Simulation summary

SCAN+rVV10 predicts that Ba3Lu4O9 [R-3, rhombohedral] has a calculated E_gap of 3.83 eV. In the lab, Ba3Lu4O9 (R3) shows a band gap of 5.64 eV (powder, diffuse reflectance).

DFT (PBEsol) predicts that Al2BP3 [I-4m2, tetragonal] (+2.25% [001]/[110] shear strain) has a calculated E_gap of 0.70 eV.

HISS+SOC gives HgSnBiAs [I212121] a calculated E_gap of 0.00 eV.

r²SCAN+D3(BJ) gives LuHTeSe [Pm, monoclinic] a calculated E_gap of 1.14 eV.

HSE06 hybrid DFT gives Ga3Al3Sb5As [P3m1, trigonal] a calculated E_gap of 0.68 eV.

r2SCAN meta-GGA gives NbAuAl [P6_3/mmc, hexagonal] a calculated E_gap of 0.00 eV.

GW (G₀W₀@PBE) gives BiAsO4 [I41/a] a calculated E_gap of 4.22 eV.

HSE06 hybrid DFT predicts that orthorhombic NiSi [Pnma, orthorhombic] ((001) biaxial strain, ε = +3%) has a calculated E_gap of 0.00 eV. When unstrained NiSi (Pnma) is measured, the band gap is 0 eV (metallic, no gap).

DD-RSH-CAM predicts that Sb4O2S2TeSe [Cm, monoclinic] (+1% [010] uniaxial strain) has a calculated E_gap of 1.36 eV.

M06 gives Sc2InGaN4 [Cmmm] a calculated E_gap of 2.05 eV.

HSE06 hybrid DFT gives Ba5Sb2OTe [P4/mmm, tetragonal] a calculated E_gap of 1.10 eV.

DFT-LDA gives Nb2ZnGa5 [Cmmm, orthorhombic] a calculated E_gap of 0.00 eV.

r2SCAN meta-GGA predicts that Li3PTeSe3 [Cm] (+1.5% biaxial strain in the (100) plane, other dimensions held) has a calculated E_gap of 1.88 eV.

DFT-LDA gives RuIr3 [Cmmm, orthorhombic] a calculated E_gap of 0.00 eV.

HISS+SOC predicts that TiNbWAl [P4mm] (at 5 GPa) has a calculated E_gap of 0.00 eV.

GLLB-SC predicts that ilmenite-type ZnSiO3 [R-3] (-1.5% uniaxial strain along [1-100]) has a calculated E_gap of 6.46 eV.